Simulation summary

At the HSE level, Ge substituting for Te (Ge(Te)) in chalcopyrite CuGaTe2 (1 out of 16) (remark: doubtful: it includes the strain energy of another functional's geometry) shows a substitution energy of 2.36 eV.
According to DFT-LDA, Cs2MgI4 [I4/mmm] has a one-third of the trace of the high-frequency dielectric tensor of 3.442, a static refractive index n(0) averaged over directions of 1.855 and an optical birefringence (extraordinary minus ordinary) of -0.044.
According to PET-OMat-S (machine-learned potential), a neutral Mn antisite on the Ge site (Mn(Ge)) (site 2 of 8) in orthorhombic Y4MnGe8 [No. 25] (relative to the pure elements, supercell of 26 atoms) has a defect formation enthalpy ΔHf of 1.28 eV.
At the GGA-PBEsol level, Hf substituting for Sc in Sc2MoAl3 [R-3m] (1 in 16) shows a substitution energy of 0.05 eV.
At the GGA-PBEsol level, Y substituting for Ca (Y(Ca)) (18-fold site) in triclinic Ca3Mg7In4 [No. 2] (1 out of 6) shows a density of states within about 0.4 eV of the Fermi energy of 0.470 states/eV per atom.
At the GGA-PBEsol level, a neutral La-on-Ga antisite (site 1 of 4) in La2Au3Ga5 [P-4m2] (30-atom cell, from the pure elements) shows a defect formation enthalpy ΔHf of -0.05 eV.
According to SevenNet-l3i5 (machine-learned potential), rhombohedral Sc2Te3 [No. 148] has a volume of 30.5 Å³/atom. When Sc2Te3 (Fddd) is measured, the volume is 29.41 Å³/atom (298 K, diffraction).
According to HSE, a (100)-oriented tetragonal Ta3Ni4 surface [No. 139] (film thickness 7.8 Å) has a density of states within about 0.2 eV of the Fermi energy of 0.547 states/eV per atom.
At the MS-B86bl level, rhombohedral SrPuO4 [No. 166] (remark: doubtful) shows a density of states within about 0.2 eV of the Fermi energy of 0.936 states/eV per atom and a spin polarization P close to the Fermi level of 100 %.
At the PET-OMat-S (machine-learned potential) level, a (0001)-oriented hexagonal Ni3Sn surface [No. 194] (film thickness 4.2 Å) shows a specific surface energy of 1.33 J/m2.
According to SOGGA, a (110)-oriented tetragonal Ba4Mg5La surface [No. 123] (film thickness 11.8 Å) has a work function Φ of 2.54 eV.
At the r2SCAN+rVV10 level, a (11-20)-oriented hexagonal CaZnPH surface [No. 186] (film thickness 6.0 Å) shows an EA of 3.06 eV.